{"compound": "Li3MnPt4Sn4", "space_group": "P-43m", "method": "PBEsol", "remark": "not the ground state", "bulk modulus [GPa]": 94}
{"compound": "Sc6Pd5In", "space_group": "C2/m", "system": "neutral Pd vacancy (V_Pd) (site 3 of 3), calculated in a cell of 24 atoms", "method": "TM", "density of electronic states g(E) within roughly 0.4 eV on either side of the Fermi level [states/eV per atom]": 0.746}
{"compound": "MgTiAu4", "space_group": "P4/mmm", "system": "(110)-oriented surface, film thickness 4.8 Å", "method": "r2SCAN", "density of electronic states g(E) within roughly 0.2 eV on either side of the Fermi level [states/eV per atom]": 0.867}
{"compound": "NbNiAs", "system": "(100) slab, thickness ≈ 9 Å", "method": "MS1", "workfunction [eV]": 4.8}
{"compound": "calcium silicofluoride", "space_group": "R-3", "system": "neutral O at an interstitial site (O_i), 32-atom cell, μi = μi(pure element)", "method": "HSE06", "remark": "doubtful: it includes the strain energy of another functional's geometry", "formation energy E_f [eV]": 2.7}
{"compound": "Fr3Cu2AgSb2", "space_group": "C2/m", "method": "r2SCAN", "formation energy per atom [eV/atom]": -0.3}
{"compound": "orthorhombic magnesium silicon nitride", "space_group": "Pna2_1", "system": "Mg-site Sb (Sb_Mg), dopant: Sb, 12.5%", "method": "LDA", "calculated max. energy gap near EF [eV]": 0.987, "calculated HOMO-LUMO gap [eV]": 0.112, "experiment": "undoped MgSiN2 (Pna21): band gap 5.6 eV (X-ray emission and absorption)"}
{"compound": "MgAl2Se4", "space_group": "I-42m", "system": "Se-site Te (Te_Se), 1 out of 20", "method": "HSE06", "substitutional energy [eV]": 0.8}
{"compound": "AgCu2PS4", "space_group": "Pmn21", "system": "Fe substituting for Cu, 1 in 8", "method": "PBEsol", "net spin magnetic moment per cell [Bohr magnetons]": 3, "highest spin moment of any atom [Bohr magnetons]": 2.449}
{"compound": "Li2OsCl6", "space_group": "R-3", "system": "Os-site Al (Al_Os), 1 out of 4", "method": "OFR2", "remark": "doubtful: it includes the strain energy of another functional's geometry", "substitutional energy [eV]": -4.5}
{"compound": "tritin tetraoxide", "space_group": "P2_1/c", "method": "GW (G₀W₀@PBE)", "calculated max. energy gap near EF [eV]": 2.798, "calculated HOMO-LUMO gap [eV]": 2.798, "experiment": "Sn3O4 (P21/c): band gap 2.46 eV (powder, nanostructure, UV-vis diffuse reflectance)"}
{"compound": "Sn2Ge11Si3", "space_group": "Pm", "system": "neutral Si vacancy (V_Si) (next to 1 Ge, 1 Si and 2 Sn), 32-atom cell, μi = μi(pure element)", "method": "MACE-MPA-0 (machine-learned potential)", "formation energy E_f [eV]": 1.0}
{"compound": "Hf2Nb2TiC5", "space_group": "R3m", "system": "Ti-site Zr (Zr_Ti), 1 out of 4", "method": "PBEsol", "density of electronic states g(E) within roughly 0.4 eV on either side of the Fermi level [states/eV per atom]": 0.286}
{"compound": "Ti4NbRu5", "space_group": "P4/mmm", "system": "(110) surface, 6.5 Å film", "method": "PBEsol", "workfunction [eV]": 4.6}
{"compound": "Y2Pt2Bi", "space_group": "P4/mbm", "method": "HSE06", "calculated band gap [eV]": 0.0}
{"compound": "Mg3Zn4O7", "space_group": "C2/m", "system": "neutral Mg on the Zn site (Mg_Zn) (site 1 of 2), 42-atom cell, μi = μi(pure element)", "method": "r2SCAN", "formation energy E_f [eV]": -2.9}